{"formula": "Pt3NiSiGe3", "sg": "Pm", "xc": "DFT (r2SCAN)", "volume [Å³ per atom]": 15}
{"formula": "Cr3SiO8", "sg": "Pmmm", "case": "+2.4% uniaxial strain along [001]", "xc": "DFT (PBE)", "volume [Å³ per atom]": 9}
{"formula": "rock-salt lithium chloride", "sg": "Fm-3m", "xc": "DFT (LDA)", "volume [Å³ per atom]": 15, "observed": "volume 17.00 Å³/atom (diffraction)"}
{"formula": "cubic spinel zinc indate", "case": "+1.2% strain applied along the [001] axis", "xc": "PET-MAD-S 1.6 (machine-learned potential)", "volume [Å³ per atom]": 13}
{"formula": "ordered Ge0.25Si0.75", "sg": "R3m", "xc": "DFT (PBE)", "volume [Å³ per atom]": 21}
{"formula": "nickel monosilicide", "sg": "Pmmn", "case": "+2.4% (001) biaxial strain", "xc": "PW91", "volume [Å³ per atom]": 12, "observed": "unstrained NiSi (Pnma): volume 12.10 Å³/atom (diffraction)"}
{"formula": "beta-tin(IV) nitride", "case": "+2% (11-20) biaxial strain", "xc": "DFT (PBE)", "volume [Å³ per atom]": 17}
{"formula": "ZrMoO5", "sg": "I4mm", "xc": "CHGNet 0.3.0 (machine-learned potential)", "volume [Å³ per atom]": 20}